First-principles data

Ge₂As₃P (Pmm2) was studied in HSE06, where its mean atomic volume equals 25.9 Å³ per atom. GaLiSi₂SeS (P3̄m1) was studied in r2SCAN+rVV10, where its mean atomic volume equals 20.7 Å³ per atom. La₂Ca₂Li₁₂Te₃ (R3̄m) was studied in r²SCAN, where its mean atomic volume equals 25.5 Å³ per atom. Within HSEsol, ruthenium monosilicide (RuSi) (F4̄3m) is found to have a mean atomic volume of 17.7 Å³ per atom. Within r²SCAN, NbHfN₂ (P6₃/mmc) is found to have a mean atomic volume of 11.2 Å³ per atom. ThCa₂N₂ (R3̄m) was studied in r2SCAN+rVV10, where its mean atomic volume equals 21.0 Å³ per atom. Within r2SCAN+rVV10, trisodium niobate (Na₃NbO₄) (C2/m) is found to have a mean atomic volume of 11.9 Å³ per atom. When it is measured, the volume is 12.16 Å³/atom (20 K, diffraction). Sn₆As₇P (C2) was studied in r2SCAN+rVV10, where its mean atomic volume equals 27.2 Å³ per atom. BiLiO₂ (P2₁/c) was studied in r2SCAN+rVV10, where its mean atomic volume equals 14.4 Å³ per atom. As measured, BiLiO2 (Ibam) has a volume of 14.51 Å³/atom (diffraction). Within r2SCAN+rVV10, In4S5 (I4/m) is found to have a mean atomic volume of 22.0 Å³ per atom. Within r²SCAN, SnRhMgSc (F4̄3m) is found to have a mean atomic volume of 17.7 Å³ per atom. Within r²SCAN, Ga₂Rh₃Ba (P6/mmm) is found to have a mean atomic volume of 18.3 Å³ per atom. NiTc₇ (Pmmn) (nonmagnetic calculation) was studied in r²SCAN, where its mean atomic volume equals 13.7 Å³ per atom. NbNF (P4/mmm) was studied in r²SCAN, where its mean atomic volume equals 12.1 Å³ per atom. Within r²SCAN, Bi₃PbHg₄ (I4/mmm) is found to have a mean atomic volume of 27.9 Å³ per atom. tellurium (Te) (Pm3̄m) was studied in r2SCAN+rVV10, where its mean atomic volume equals 32.0 Å³ per atom. As measured, Te (P3121) has a volume of 33.94 Å³/atom (diffraction). Within r²SCAN, Zr2MoTc3 (Cmcm) is found to have a mean atomic volume of 17.3 Å³ per atom. GaZn₂Ag (P6̄m2) was studied in r2SCAN+rVV10, where its mean atomic volume equals 15.6 Å³ per atom. HfZnN₂ (Pmc2₁) was studied in PBEsol, where its mean atomic volume equals 13.2 Å³ per atom. VO(OH) (Pc) was studied in r2SCAN+U, where its mean atomic volume equals 8.3 Å³ per atom. Within r2SCAN+rVV10, AlSr₂BaP₃ (Cmce) is found to have a mean atomic volume of 27.8 Å³ per atom. BiSbAsTe₃SI (R3m) was studied in rev-vdW-DF2, where its mean atomic volume equals 31.1 Å³ per atom. Within HSE06, PaCsO₃ (R3̄) is found to have a mean atomic volume of 22.0 Å³ per atom. Ti₄YLuLa₂O₁₀S₄ (Amm2) was studied in r²SCAN, where its mean atomic volume equals 15.4 Å³ per atom.